DFT results

r²SCAN predicts that Sr6Nb7O21 (space group R-3) has a density of 5.54 g/cm³, an energy above competing phases of 4 meV/atom, a cohesive energy of 6.52 eV/atom and a states at Fermi level of 0.22 per eV per atom.
GGA-PBEsol predicts that YTi5Pt5AuGe6 (space group Pmm2) has a shear modulus of 58 GPa and a Young's modulus of 153 GPa.
r²SCAN predicts that Lu8O11 (space group P1) has a magnetic moment of 0.0 μB per atom.
r²SCAN gives Y3Ir4Tl2 (space group I4/mmm) a volume of 21 Å³ per atom.
GGA-PBEsol gives Hf2Zr2WC5 (space group P63/mmc) a density of 10.93 g/cm³, an energy above competing phases of 21 meV/atom and a states at Fermi level of 0.09 per eV per atom.
r²SCAN gives Fe2AlB2 (space group Pbam) a volume of 9 Å³ per atom. As measured, Fe2AlB2 (Cmmm) has a volume of 9.28 Å³/atom (diffraction).
HSE predicts that LiUO3F (space group Pnma) has a theoretical band gap of 3.6 eV.
r²SCAN+rVV10 predicts that ZrTi2C3 (space group P-3m1) has a formation energy of -1.0 eV per atom.
vdW-DF3-opt2 gives BiSe (bismuth monoselenide) (space group I4/mmm) a volume of 30 Å³ per atom. In the lab, BiSe (Fm-3m) shows a volume of 26.87 Å³/atom (diffraction).
r²SCAN gives CuBS2 (space group P21) a volume of 14 Å³ per atom.
r²SCAN gives Mg2Pd6B (space group Fm-3m) a magnetic moment of 0.0 μB per atom.
r²SCAN+U gives NaMn2FeO6 (space group C2/m) (remark: the magnetic order is undecided) a largest atomic moment of 3.95 μB, a magnetisation of 0.09 T and a lead of parallel spins over the best other order of -41 meV per magnetic atom.